DFT results

Task: estimate the MACE-MPA-0 (machine-learned potential) result for NiCoGeSi in No. 31.
Answer: enthalpy of formation -0.4 eV atom⁻¹

Task: estimate the DFT-LDA result for Cs$_{2}$FCl in No. 127.
Answer: enthalpy of formation -2.5 eV atom⁻¹

Q: What does DFT-LDA give for Mo$_{3}$Hf$_{2}$N$_{5}$ in No. 139?
A: The enthalpy of formation is -1.4 eV atom⁻¹.

Q: What does r2SCAN meta-GGA give for Ca2LaSiP in P4mm?
A: The enthalpy of formation is -0.5 eV atom⁻¹.

Task: estimate the PET-OMat-S (machine-learned potential) result for BaSnS2 in R-3m.
Answer: enthalpy of formation -1.2 eV atom⁻¹

Q: What does PET-OMat-S (machine-learned potential) give for NiPt$_{2}$Co in No. 65?
A: The enthalpy of formation is -0.1 eV atom⁻¹.

Task: estimate the rSCAN result for CuAl2-type Sn$_{2}$Fe (ferromagnetic order) (remark: doubtful: it includes the strain energy of another functional's geometry).
Answer: enthalpy of formation 0.2 eV atom⁻¹

Task: estimate the r2SCAN meta-GGA result for B2 NiSi (remark: doubtful: it includes the strain energy of another functional's geometry).
Answer: enthalpy of formation -0.2 eV atom⁻¹
When NiSi (Pnma) is measured, the formation enthalpy is -85.9 kJ/mol.

Q: What does BLYP give for CsPt2Se3 in R-3m?
A: The enthalpy of formation is -0.7 eV atom⁻¹.

Q: What does PET-OMat-S (machine-learned potential) give for CsCl-type ScMg (initially CsCl-type)?
A: The enthalpy of formation is 0.0 eV atom⁻¹.

Task: estimate the DFT (PBEsol) result for SrTi2ZrO6 in P4/mmm.
Answer: enthalpy of formation -2.9 eV atom⁻¹

Q: What does r2SCAN meta-GGA give for ordered Ga$_{0.75}$Al$_{0.25}$As$_{0.25}$Sb$_{0.75}$ in No. 156 (remark: doubtful: it includes the strain energy of another functional's geometry)?
A: The enthalpy of formation is -0.3 eV atom⁻¹.

Task: estimate the PBE+U result for Co3Nb4O13 in R3m.
Answer: enthalpy of formation -2.4 eV atom⁻¹

Task: estimate the PBE+U result for RbK5Mn2O7 in Pc.
Answer: enthalpy of formation -1.8 eV atom⁻¹

Q: What does SevenNet-l3i5 (machine-learned potential) give for D022 Ni$_{3}$Nb?
A: The enthalpy of formation is -0.3 eV atom⁻¹.
When Ni3Nb (Pmmn) is measured, the formation enthalpy is -130 kJ/mol (give or take 0.049, by calorimetry).

Q: What does MACE-MPA-0 (machine-learned potential) give for ordered Ga$_{0.5}$Al$_{0.5}$As$_{0.25}$Sb$_{0.75}$ in No. 6?
A: The enthalpy of formation is -0.2 eV atom⁻¹.

Task: estimate the optB88-vdW result for GaKSSe in No. 156 (remark: doubtful: it includes the strain energy of another functional's geometry).
Answer: enthalpy of formation -0.3 eV atom⁻¹

Q: What does DFT (PBEsol) give for AuGaTe2 in P-3m1?
A: The enthalpy of formation is -0.1 eV atom⁻¹.

Q: What does AM05 give for Ta$_{2}$WNbGe$_{8}$ in No. 47?
A: The enthalpy of formation is -0.2 eV atom⁻¹.

Task: estimate the RPBE result for Zr$_{2}$HfSiO$_{8}$ in No. 25 (remark: doubtful: it includes the strain energy of another functional's geometry).
Answer: enthalpy of formation -2.9 eV atom⁻¹

Task: estimate the r2SCAN meta-GGA result for YGa$_{2}$N$_{3}$ in No. 71.
Answer: enthalpy of formation -0.7 eV atom⁻¹

Task: estimate the DFT (PBE) result for LuLa$_{3}$O$_{6}$ in No. 156.
Answer: enthalpy of formation -3.4 eV atom⁻¹

Q: What does MACE-MPA-0 (machine-learned potential) give for SnVTe$_{4}$ in No. 10 (remark: not the ground state; doubtful: it includes the strain energy of another functional's geometry)?
A: The enthalpy of formation is -0.2 eV atom⁻¹.

Q: What does PW91 give for defect chalcopyrite Ga$_{2}$CdSe$_{4}$?
A: The enthalpy of formation is -0.7 eV atom⁻¹.